C1 Ga1 Ge1 V1 (R3m); DFT (PBEsol); density 5.631 g/cm³; mean distance to the nearest neighbour 2.018 Å; lattice constant a 3.217 Å; lattice constant c 20.27 Å; mean distance from the Ga site to its 3 nearest neighbours 1.945 Å
alpha-PbO2-type titanium dioxide; DFT (PBE); density 4.216 g/cm³; mean distance to the nearest neighbour 1.877 Å; lattice constant a 4.580 Å; lattice constant b 5.576 Å; lattice constant c 4.927 Å; shortest distance from Ti to another atom 1.877 Å; vs experimental value: density 4.37 g/cm³ (srilankite), a = 4.531, b = 5.501, c = 4.906 Å (powder, on the paper's own axes)
pyrite-type osmium diselenide; DFT (PBE); density 10.63 g/cm³; mean distance to the nearest neighbour 2.498 Å; lattice constant a 6.013 Å; mean distance from the Os site to its 6 nearest neighbours 2.498 Å; vs experimental value: a = 5.94 Å (C2 (pyrite type), diffraction)
Pb2GaTaN4 (P4mm); DFT (PBEsol); density 10.21 g/cm³; mean distance to the nearest neighbour 2.056 Å; lattice constant a 3.900 Å; lattice constant c 7.713 Å; mean distance from the Pb site to its first shell of neighbours 2.618 Å
Sb2 Sc2 Te3 (R-3m); PBE+D3(BJ); density 6.061 g/cm³; mean distance to the nearest neighbour 2.938 Å; lattice constant a 3.825 Å; lattice constant c 46.47 Å; mean distance from the Sb site to its 12 nearest neighbours 3.515 Å
fcc platinum; r2SCAN meta-GGA; density 21.12 g/cm³; mean distance to the nearest neighbour 2.789 Å; lattice constant a 3.944 Å; mean distance from the Pt site to its 12 nearest neighbours 2.789 Å; vs experimental value: density 21.5 g/cm³ (fc cubic, 293 K), a = 3.916 Å (fcc, 293 K)
Be2 S1 Te3 Zn2 (Cm); DFT (PBEsol); density 5.182 g/cm³; mean distance to the nearest neighbour 2.330 Å; lattice constant a 13.11 Å; lattice constant b 4.012 Å; lattice constant c 6.965 Å; β of the conventional cell 99.55 °
Hf1 Si4 W1 (Amm2); DFT (PBE); density 8.568 g/cm³; mean distance to the nearest neighbour 2.544 Å; lattice constant a 3.612 Å; lattice constant b 3.610 Å; lattice constant c 14.11 Å; mean distance from the W site to its 10 nearest neighbours 2.683 Å
ordered Zr0.75Hf0.25O2 (P-4m2); DFT (PBEsol); density 7.285 g/cm³; mean distance to the nearest neighbour 2.072 Å; lattice constant a 3.578 Å; lattice constant c 10.33 Å; mean distance from the Hf site to its 4 nearest neighbours 2.064 Å
Br2 Cu1 H1 Mg1 (P2/m); DFT (PBEsol); density 4.261 g/cm³; mean distance to the nearest neighbour 2.249 Å; lattice constant a 3.668 Å; lattice constant b 3.698 Å; lattice constant c 7.269 Å; β of the conventional cell 100.6 °
C1 N2 Pb1 Ti2 (P3m1); DFT (PBEsol); density 7.801 g/cm³; mean distance to the nearest neighbour 2.139 Å; lattice constant a 3.124 Å; lattice constant c 8.639 Å; mean distance from the Pb site to its 3 nearest neighbours 2.441 Å
InBN2 (P3m1); DFT-LDA; density 6.305 g/cm³; mean distance to the nearest neighbour 1.728 Å; lattice constant a 3.008 Å; lattice constant c 10.33 Å; mean distance from the B site to its 4 nearest neighbours 1.732 Å
Fe3 Li3 O8 Pt1 (R-3m); r2SCAN meta-GGA (remark: not the ground state); density 5.718 g/cm³; mean distance to the nearest neighbour 2.057 Å; lattice constant a 5.954 Å; lattice constant c 14.51 Å; mean distance from the Pt site to its 6 nearest neighbours 2.021 Å
B2 cobalt aluminide, +0.75% uniaxial strain along [001]; DFT (PBEsol); density 6.325 g/cm³; mean distance to the nearest neighbour 2.447 Å; shortest distance from Al to its first shell of neighbours 2.447 Å; longest distance from Al to its first shell of neighbours 2.447 Å; mean transverse strain -0.218 %; vs experimental value: unstrained CoAl (Pm-3m): density 6.04 g/cm³ (given as specific gravity)
Ba1 Hf1 O6 Sn1 Sr1 (P4/mmm); r2SCAN meta-GGA; density 7.350 g/cm³; mean distance to the nearest neighbour 2.217 Å; lattice constant a 4.123 Å; lattice constant c 16.43 Å; mean distance from the Sn site to its 6 nearest neighbours 2.055 Å
Ca1 Cd2 Hf1 Sn4 (P4/mmm); DFT (PBEsol); density 8.205 g/cm³; mean distance to the nearest neighbour 3.134 Å; lattice constant a 4.639 Å; lattice constant c 8.637 Å; mean distance from the Cd site to its 12 nearest neighbours 3.207 Å